Computed values

compound  space group  method  atomic volume [Å³ per atom]  lab value
LaRu$_2$As$_2$  I4/mmm  DFT-PBEsol  18.3  -
GaAl$_3$PSb$_3$  Pm  DFT (r2SCAN)  26.8  -
ZrNb2N3  Amm2  PET-MAD-S 1.6 (machine-learned potential)  11.4  -
dhcp Co  P63/mmc  DFT-PBE  10.8  Co (Fm-3m): volume 11.17 Å³/atom (diffraction)
CdZnAl$_4$O$_8$  F$\bar{4}$3m  PBEsol+U  10.0  -
CSi$_3$  P3m1  optB88-vdW  15.3  -
Sr3ZrSn2O9  Cmmm  DFT-PBEsol  13.7  -
YGaSc$_2$Al$_2$N$_6$  C2  DFT-PBE  10.9  -
tetragonal FeTe  P4/nmm  PBE+D3(BJ)  20.4  FeTe (P63/mmc): volume 17.67 Å³/atom (diffraction)
Al4P3Sb  Cm  SevenNet-0 (machine-learned potential)  22.6  -
Ga2AlInS6  Cm, monoclinic  PET-OMAD-S (machine-learned potential)  20.0  -
MgCdHgTe$_3$  Imm2  PET-OMAD-S (machine-learned potential)  34.1  -
KLaTi$_2$O$_6$  I$\bar{4}$2m  DFT (LDA)  11.4  -
Hf$_3$AlC  Cmcm  DFT-PBEsol  17.0  -
Sb$_2$Se$_3$  Pnma  PET-OMat-S+D3(BJ) (machine-learned potential)  26.4  volume 26.92 Å³/atom (diffraction)
Si3GeO8  P3  MACE-MPA-0 (machine-learned potential)  16.8  -
rock-salt TlBr  Fm-3m  PET-MAD-S 1.6 (machine-learned potential)  37.2  TlBr (Pm-3m): volume 31.52 Å³/atom (diffraction)
ordered Rb$_{0.5}$K$_{0.5}$Cl  R$\bar{3}$m  PET-OMat-S+D3(BJ) (machine-learned potential)  33.2  -
SrPdCdGa$_2$  P4/nmm  PET-OMAD-S (machine-learned potential)  21.2  -
CuPt-type In$_{0.5}$Ga$_{0.5}$P  -  PET-MAD-S 1.6 (machine-learned potential)  23.0  -
Mo$_5$As$_4$  I4/m  DFT-PBEsol  16.5  -
In$_4$GaSb$_2$As$_3$  Cm  MACE-MPA-0+D3(BJ) (machine-learned potential)  29.7  -
YI$_3$  R$\bar{3}$  SevenNet-l3i5+D3(BJ) (machine-learned potential)  40.6  volume 42.23 Å³/atom (293 K, diffraction)
SnHf$_2$O$_6$  C222  DFT-PBEsol  24.3  -